DFT results

1. Co5AgCu2 (space group Pm), +1.6% biaxial strain in the (100) plane: EAM (force field) V/N 12.4 Å³ per atom
2. ZrTa2 (space group Fd-3m): MACE-MPA-0 (machine-learned potential) V/N 20.3 Å³ per atom
3. NbMoS4 (space group P-6m2), -1.5% uniaxial deformation along [11-20]: rev-vdW-DF2 V/N 18.6 Å³ per atom
4. Rb2Mg5Sn3 (space group I4/mmm): DFT (LDA) V/N 28.3 Å³ per atom
5. Ag2ClBr (space group P4/mmm): DFT-PBE V/N 21.7 Å³ per atom
6. 2H-TaS2 (space group P63/mmc): PBE+D3(BJ) V/N 18.9 Å³ per atom; vs expt.: volume 19.18 Å³/atom (diffraction)
7. ordered Ga0.5Al0.5As0.5Sb0.5 (space group Pmm2): DFT-PBEsol V/N 26.3 Å³ per atom
8. BaCd2CTe (space group P3m1): DFT (LDA) V/N 24.1 Å³ per atom
9. WC-type VN (space group P-6m2): DFT-PBEsol V/N 8.4 Å³ per atom; vs expt.: VN (Fm-3m): volume 8.82 Å³/atom (293 K, diffraction)
10. Co4AlSiO8 (space group F-43m), -1.2% uniaxial deformation along [111]: DFT-PBE V/N 9.9 Å³ per atom
11. fluorite-type BaBr2: DFT-PBE V/N 39.2 Å³ per atom; vs expt.: BaBr2 (Pnma): volume 33.90 Å³/atom (diffraction)
12. α-SnSe, +1.2% biaxial strain parallel to (100): rev-vdW-DF2 V/N 27.9 Å³ per atom; vs expt.: unstrained SnSe (Fm-3m): volume 27.27 Å³/atom (diffraction)
13. SrFeNbO5 (space group C2/c): PBE+U V/N 14.5 Å³ per atom
14. CuAuO2 (space group R-3m): DFT-PBEsol V/N 14.3 Å³ per atom
15. ordered Si1.5Ge1.5N4 (space group R3): SevenNet-0 (machine-learned potential) V/N 10.6 Å³ per atom
16. ordered InTe0.125S0.125Se0.75 (space group Cm), +0.8% biaxial strain parallel to (100): PBE+D3(BJ) V/N 30.0 Å³ per atom